Computed values

Within PBEsol, Sr2AgAl [Amm2] is found to have a density of electronic states g(E) within roughly 0.2 eV on either side of the Fermi level of 0.851 states/eV per atom, a mean Fermi speed of 3.919 10⁵ m/s, a modulus of rigidity (Hill average) of 8.92 GPa, an E_Hill of 24.29 GPa, a direction-averaged ω_p of 3.881 eV and a directionally averaged resistivity–mean free path product of 16.34 10⁻¹⁶ Ω m².
Y2N [R-3m] was studied in rVV10 (remark: without LO-TO splitting), where its maximum zone-center phonon frequency (no LO-TO splitting) equals 360 1/cm.
ZrRu4Al3 [P4/mmm] was studied in TM, where its density of electronic states g(E) within roughly 0.2 eV on either side of the Fermi level equals 0.735 states/eV per atom.
NbWS3Se [P3m1] was studied in PBEsol, where its density of electronic states g(E) within roughly 0.2 eV on either side of the Fermi level equals 0.502 states/eV per atom.
GaAlInB2N5 [Cm] (biaxial ε_∥ = -1.6%, (001) plane) was studied in r²SCAN (remark: without LO-TO splitting), where its maximum zone-center phonon frequency (no LO-TO splitting) equals 1026 1/cm.
NiAs-type TiS (under +4.5% shear between [11-20] and [1-100]) was studied in vdW-DF2, where its density of electronic states g(E) within roughly 0.2 eV on either side of the Fermi level equals 0.818 states/eV per atom, its mean Fermi speed equals 2.355 10⁵ m/s, its E_strain equals 3.731 meV per atom and its stress in shear equals 1.962 GPa.
Within rev-vdW-DF2, AuSnBi [F-43m] is found to have an E_form of 0.0 eV per atom.
Within PBEsol, Cd2Mg3S3Se2 [R3m] is found to have a hole effective mass m_h* harmonically averaged over directions of 0.388 m0, a modulus of rigidity (Hill average) of 16.42 GPa, an E_Hill of 44.72 GPa, an elastic modulus C11 of 78.59 GPa and an elastic modulus C12 of 46.39 GPa.
Nb6VZn [I4/mmm] was studied in PET-OMat-S (machine-learned potential), where its lowest Γ-point phonon frequency excluding acoustic modes (imaginary reported as negative) equals 80.87 1/cm.
Within SevenNet-l3i5+D3(BJ) (machine-learned potential), Mo2SSe2Te [Pm] (biaxial ε_∥ = +1%, (001) plane) (remark: without LO-TO splitting) is found to have a maximum zone-center phonon frequency (no LO-TO splitting) of 365 1/cm.
Within LDA, Cs2KRhH6 [Fm-3m] is found to have an E_form of -0.5 eV per atom.
Mg2SeTe [R-3m] (at 2 GPa) was studied in r²SCAN, where its lowest Γ-point phonon frequency excluding acoustic modes (imaginary reported as negative) equals 87.02 1/cm.
Within MS2, AlB2-type YB2 is found to have a density of electronic states g(E) within roughly 0.4 eV on either side of the Fermi level of 0.312 states/eV per atom.
TiAl3 [Pm-3m] (at 12 GPa) was studied in PBEsol (remark: without LO-TO splitting), where its maximum zone-center phonon frequency (no LO-TO splitting) equals 409 1/cm.
Within HSE06, FeSi-type RuSi [P213] (biaxial ε_∥ = +0.75%, (001) plane) is found to have a calculated minimum vertical band gap of 0.881 eV, an E_strain of 1.533 meV per atom and a mean in-plane normal stress in the tension-positive convention of 2.655 GPa. When unstrained RuSi (P213) is measured, the band gap is 0.31 eV (activated resistivity).
Within r²SCAN, Pb2SSe [C2/m] (-1% biaxial strain in the (001) plane) is found to have a lowest Γ-point phonon frequency excluding acoustic modes (imaginary reported as negative) of 20.03 1/cm.
RuPdAs [P4/nmm] was studied in LDA, where its cell volume per atom equals 15 Å³ per atom.
In3Ga3AlAs7 [R3m] was studied in PBEsol, where its cell volume per atom equals 25 Å³ per atom.
Ga2Al2N3P [P3m1] (+2.4% uniaxial strain along [1-100], other dimensions held) was studied in PBEsol, where its mean nearest-neighbour distance equals 1.991 Å, its shortest P–neighbor distance in the first coordination shell equals 2.216 Å and its maximum first-shell bond length around phosphorus equals 2.393 Å.
Cd3Zn3S5Se [P3m1] was studied in PBEsol, where its E_form equals -0.7 eV per atom.
cuprite (Cu2O) (+1.5% [111] uniaxial strain) was studied in N12, where its E_strain equals 0.043 meV per atom and its uniaxial stress σ (positive in tension) equals 0.154 GPa.
Within MS-PBEl, Pb3Zn2Te5 [R3m] is found to have a calculated minimum vertical band gap of 0.936 eV.
Within PBEsol, MoSi2-type AlAu2 is found to have an E_form of -0.4 eV per atom. Experimentally, AlAu2 (γ) has a formation enthalpy of -104.7 kJ/mol.
Within PBEsol, MgAl2SnO6 [R3] (biaxial ε_∥ = +0.5%, (0001) plane) is found to have a lowest Γ-point phonon frequency excluding acoustic modes (imaginary reported as negative) of 213.9 1/cm, a mean high-frequency relative permittivity of 3.736, a n_avg (long-wavelength limit, mean over directions) of 1.933 and a n_e − n_o of -0.048.